Computed values

trigonal Cs6OTe2 (space group #147), selenium substitutional on tellurium (Se_Te), sublattice concentration 1/6
functional: DD-RSH-CAM
theoretical widest gap in the density of states around E_F: 3.342 eV
theoretical occupied-unoccupied gap: 3.342 eV

hexagonal Mo3Ru2Ni (space group #187)
functional: LDA
near-Fermi-level density of states (DOS, window half-width ≈ 0.2 eV): 0.868 states/eV per atom

rhombohedral ScMoO2 (space group #166)
functional: PBEsol+DMFT
largest local d moment surviving at long times in the paramagnet: 0.637 Bohr magnetons
largest unscreened (instantaneous) d-shell local moment: 2.064 Bohr magnetons
quasiparticle mass enhancement 1/Z: 1.572

trigonal InAl2NAs2(11-20) surface (space group #156), film 5.8 angstroms in thickness
functional: N12-SX
ionization potential (IP): 5.5 eV

monoclinic Sr2Zn2As3 (space group #12)
functional: r2SCAN
unit-cell edge length a: 16.28 Å
b lattice parameter: 4.283 Å
lattice parameter c: 11.96 Å
expt.: a = 16.212, b = 4.275, c = 11.955 Å (on the paper's own axes)

tetragonal NiTaO4(110) surface (space group #109), film 7.0 angstroms in thickness
functional: r2SCAN
magnetic moment: 0.2 μB per atom

Hf3S4Se2 (space group P31m), sheet, 3 layers
functional: r2SCAN+D3(BJ)
theoretical band gap: 1.2 eV

monoclinic ordered Sr0.75Ca0.25Al2 (space group #8), zirconium substitutional on strontium (Zr_Sr) (next to 12 Al, 1 Ca and 3 Sr), sublattice concentration 1/9
functional: r2SCAN
remark: doubtful: it includes the strain energy of another functional's geometry
ΔE_sub: 0.1 eV

rhombohedral In3Ga4AlN8 (space group #160), neutral indium vacancy defect (Vac_In) (site 3 of 3), 48-site supercell
functional: r2SCAN
net spin magnetic moment per cell: 3 Bohr magnetons
largest local spin magnetic moment μ_spin: 0.626 Bohr magnetons

Pd2In3 (space group P4/mbm), (100) surface, 10.9 Å film
functional: HSE06
workfunction: 4.4 eV

orthorhombic Fe3Ni2(100) surface (space group #53), film 6.0 angstroms in thickness
functional: HSE06
remark: doubtful: the cells may be in different spin or electronic states, so their differences needn't come from the stated change
workfunction: 4.7 eV

Fe5Ni7 (space group C2/m)
functional: PBEsol
bulk modulus B: 215 GPa

monoclinic WAs2 (space group #12), neutral gold interstitial defect (Au_i), 36-atom cell, W-rich growth conditions
functional: PBEsol
E_form: 4.6 eV

tetragonal NbNiSi2(100) surface (space group #129), film 7.1 angstroms in thickness
functional: HSE06
magnetic moment: 0.2 μB per atom

Y3Rh2Au3, (10-10) slab, about 12 Å thick, orientation given in the ordered crystal's axes, with palladium in place of the outermost rhodium
functional: HISS
workfunction: 3.4 eV

monoclinic Ba3Rh7B2 (space group #12), neutral boron vacancy defect (Vac_B), 36-atom host supercell, chemical potentials taken from the elemental phases
functional: rev-vdW-DF2
remark: doubtful: it includes the strain energy of another functional's geometry
E_form: 2.5 eV

hexagonal AgIn(10-10) surface (space group #191), film 8.2 angstroms in thickness
functional: PBEsol
remark: doubtful
workfunction: 4.2 eV

tetragonal CaY2Cu (space group #123), gold substitutional on copper (Au_Cu), sublattice concentration 1/8
functional: PBEsol
near-Fermi-level density of states (DOS, window half-width ≈ 0.4 eV): 1.254 states/eV per atom

orthorhombic Y2ScN3(010) surface (space group #71), film 4.8 angstroms in thickness
functional: HSE06
theoretical band gap: 1.6 eV

orthorhombic ordered W0.75Mo0.25C(100) surface (space group #44), film 4.3 angstroms in thickness
functional: r2SCAN+SOC
near-Fermi-level density of states (DOS, window half-width ≈ 0.2 eV): 0.623 states/eV per atom

TaPt2S3Se3 (space group Cm), sheet, 2 layers
functional: r2SCAN+D3(BJ)
average nearest-neighbour interatomic distance: 2.419 Å
height difference Δz between the highest and lowest atoms: 8.916 Å
mean interlayer spacing ⟨d⟩: 5.755 Å

hexagonal Mo4Cr3 (space group #191), neutral molybdenum vacancy defect (Vac_Mo) (15-fold site), 28-site supercell
functional: HSE06
near-Fermi-level density of states (DOS, window half-width ≈ 0.4 eV): 0.589 states/eV per atom

tetragonal Sc4GeS3(100) surface (space group #139), film 10.5 angstroms in thickness
functional: PBEsol
remark: doubtful
workfunction: 3.3 eV

monoclinic MgCu9In2 (space group #12)
functional: PBEsol
remark: doubtful: it relaxed to a cell whose proportions differ from the given one's by over 8%
near-Fermi-level density of states (DOS, window half-width ≈ 0.4 eV): 0.375 states/eV per atom